LaLuCu₂O₅ in No. 8 (uniaxial strain ∥ [010]: +3.6%, transverse dimensions constant) was studied in GGA-PBEsol, where its calculated band gap equals 0.00 eV.
Within rVV10, C6HI2N3O6 in C2 (remark: doubtful) is found to have a mean electron effective mass of 3.44 electron masses.
Within HSE, Al₂NP in No. 160 (under 2 GPa pressure) is found to have a calculated band gap of 0.33 eV.
Cu₂ZnGa₂S₅ in No. 8 (under biaxial strain of +1.2% in the (010) plane) was studied in r²SCAN, where its hole mass (harmonic mean over directions) equals 0.794 m_e, its energy relative to the unstrained cell equals 2.575 meV/atom and its mean in-plane stress, positive in tension equals 1.866 GPa.
Ti2HgBr4 in C2/m was studied in TM (remark: doubtful: the gap is so narrow that the bands may be inverted), where its mean electron effective mass equals 1.44 electron masses.
Within HSE, Cu2VAlO4 in P-3m1 is found to have a calculated band gap of 0.00 eV.
AgKMnTe₂ in No. 119 was studied in SevenNet-l3i5 (machine-learned potential), where its bulk modulus equals 20 GPa.
Within PET-OMat-S (machine-learned potential), MnCo₃Fe₂Ni₂ in No. 115 (remark: not the ground state) is found to have a formation energy of 0.01 eV per atom.
Ba2Cu2Te2Se in C2/m was studied in GGA-PBEsol, where its volume equals 31.8 Å³ per atom.
Bi2InS4I in C2/m (+3% biaxial strain in the (001) plane, other dimensions held) was studied in PET-MAD-S 1.6 (machine-learned potential), where its energy relative to the unstrained cell equals 13.49 meV/atom and its mean in-plane stress, positive in tension equals 2.467 GPa.
Within GGA-PBEsol, La2RhGa4Ge2 in I4/mmm is found to have a bulk modulus of 84 GPa.
TiCo₂NiSi₅ in No. 156 was studied in r²SCAN, where its density of states within about 0.2 eV of the Fermi level equals 0.345 states/eV per atom.
Within PET-OMat-S (machine-learned potential), Sn4GeSSe9 in Cm (remark: doubtful: it includes the strain energy of another functional's geometry) is found to have a formation energy of -0.28 eV per atom.
Within r2SCAN+rVV10, Pb₂H₇NS in No. 9 is found to have a calculated smallest direct gap of 2.025 eV.
MoMnIr₂ in No. 123 was studied in r²SCAN (remark: doubtful), where its calculated band gap equals 0.00 eV.
Within GAM, VNb3C2N2 in P3m1 is found to have a density of states within about 0.2 eV of the Fermi level of 0.630 states/eV per atom.
NiAgRu₆ in No. 10 was studied in GGA-PBEsol, where its volume equals 13.4 Å³ per atom.
Within MACE-MPA-0 (machine-learned potential), TiVCr in No. 74 (lattice parameters set to TiTaCr values) is found to have a bulk modulus of 78 GPa.
Within SevenNet-0 (machine-learned potential), Zn2Cd3Se3Te2 in R3m (remark: without LO-TO splitting) is found to have a highest zone-center phonon frequency of 201 cm⁻¹.
Within r²SCAN, In4AlP4Sb in R3m (+0.5% uniaxial strain along [0001]) is found to have a mean transverse strain of -0.099 %.
Ti₂N₂Se in No. 164 was studied in HSE, where its volume equals 12.6 Å³ per atom.
CaCu6Ga2 in P4/mmm was studied in HSE, where its calculated band gap equals 0.00 eV.
Within GGA-PBEsol, Hf₃Ni in No. 63 is found to have a density of states within about 0.2 eV of the Fermi level of 1.141 states/eV per atom.
Within r²SCAN, AlGa in No. 63 is found to have a formation energy of 0.19 eV per atom.
MnCu₂ in No. 11 was studied in r²SCAN, where its net magnetic moment equals 0.00 μB per atom.
Within r²SCAN, ZrPdAuIn in F-43m is found to have a bulk modulus of 146 GPa.
Within r2SCAN+rVV10, HfSn₂ZrSe₈ in No. 156 is found to have a formation energy of -1.00 eV per atom.
Within MACE-MPA-0 (machine-learned potential), Hf4Co2Cu in R-3m is found to have a lowest optical phonon at the zone centre (negative if imaginary) of 75.02 cm⁻¹.
B₃AlN₄ in No. 38 was studied in GGA-PBEsol, where its shear modulus (Hill average) equals 214.6 GPa, its Young's modulus (Hill average) equals 522.3 GPa, its Poisson's ratio (Hill average) equals 0.217, its Vickers hardness (empirical estimate) equals 32.40 GPa and its longitudinal speed of sound in a polycrystal equals 13.19 km/s.
caesium hydride (CsH) in No. 221 was studied in GGA-PBEsol, where its calculated smallest direct gap equals 2.497 eV. Measurements on CsH (Fm-3m) find a band gap of 4.4 eV (at zero pressure).
InAlO₃ in No. 161 was studied in GW (G0W0 from r2SCAN), where its calculated band gap equals 4.53 eV.
Within GGA-PBEsol, CaF2-type iron disilicide is found to have a volume of 12.7 Å³ per atom. In experiments on FeSi2 (P4/mmm), the volume is 12.47 Å³/atom (diffraction).